Simulation summary

[MS-B86bl] Sn2VTa [I4mm, no. 107], pressurized to 1 GPa: V/N = 20.5 Å³ per atom
[HSE12] anti-NiAs-type niobium mononitride, uniaxially strained by -0.8% along [0001]: D(E) averaged from about 0.2 eV below to about 0.2 eV above E_F = 0.113 states/eV per atom, strain energy E_s = 1.463 meV/atom, uniaxial tensile stress (negative in compression) = -5.500 GPa
[r²SCAN-L] ZnTaPt2 [Pmm2]: ΔE_f = -0.50 eV per atom
[HSE06] Na2H4O2BrI [Pmm2, no. 25]: computed energy gap = 4.80 eV
[LDA] ZnSr2O3 [Immm, no. 71]: V/N = 14.2 Å³ per atom
[PBEsol] Rb2SF4Cl2 [I4/mmm, no. 139], at the lattice parameters of Cs2SF4Cl2: mean nearest-neighbour distance = 2.211 Å, average Rb-site bond length (4 nearest neighbors) = 2.981 Å
[PET-OMat-S (machine-learned potential)] AlCuCoIr [F-43m, no. 216]: lowest zone-center optical phonon frequency (negative if imaginary) = 153.6 cm^-1
[CHGNet 0.3.0 (machine-learned potential)] MnRu2Al [R-3m]: V/N = 13.4 Å³ per atom
[MACE-MPA-0 (machine-learned potential)] InAl4NAs4 [Imm2, no. 44]: polycrystalline transverse sound velocity = 2.747 km/s, Debye temperature from elastic constants = 329.6 K
[SevenNet-0 (machine-learned potential)] Cs3Au2I [P4/mmm]: B_0 = 9 GPa
[r²SCAN+rVV10] InScSb2S6 [R3m, no. 160]: V/N = 23.2 Å³ per atom
[PET-OMAD-S (machine-learned potential)] B3AlAsSb3 [P3m1]: B_0 = 86 GPa
[LDA] RuAl5 [Pmmm]: V/N = 14.6 Å³ per atom
[r²SCAN+rVV10] GaIr3Lu2 [R-3m, no. 166]: D(E) averaged from about 0.2 eV below to about 0.2 eV above E_F = 0.536 states/eV per atom
[MACE-MPA-0 (machine-learned potential)] Ni2CuW [I-4m2, no. 119]: B_0 = 228 GPa
[PET-MAD-S 1.6 (machine-learned potential)] Ta3Nb5Au2 [Amm2], at 4 GPa: lowest zone-center optical phonon frequency (negative if imaginary) = 28.57 cm^-1
[HSE06] AgCs2F5 [P4/mmm, no. 123]: ΔE_f = -1.99 eV per atom
[r²SCAN] In2ZnLa3 [P4/mmm, no. 123], (001) in-plane biaxial strain of +0.75%: D(E) averaged from about 0.2 eV below to about 0.2 eV above E_F = 0.810 states/eV per atom, strain energy E_s = 0.618 meV/atom, average in-plane stress (tensile positive) = 0.412 GPa
[PBEsol] Pb2Sn2Te2SSe [Cm]: ΔE_f = -0.39 eV per atom
[PBEsol] BaNiO3 [P63mc], +1.5% uniaxial strain along [11-20]: V/N = 13.1 Å³ per atom; vs experimental value: unstrained BaNiO3 (P63mc): volume = 13.20 Å³/atom (diffraction)
[HSE06] Cd2Mg2KSb3 [R-3m, no. 166]: computed energy gap = 0.80 eV
[MACE-MPA-0 (machine-learned potential)] Al4Mo [I4/m, no. 87] (remark: without LO-TO splitting): highest Γ-point phonon frequency = 319 cm^-1
[SOGGA] Ga2Mg2BaLi2 [R-3m, no. 166]: V/N = 23.4 Å³ per atom
[MEAM (force field)] Cu2Ni [P-3m1, no. 164], uniaxial ε_[11-20] = +2.25%, ε_⊥ = 0: lowest zone-center optical phonon frequency (negative if imaginary) = 99.94 cm^-1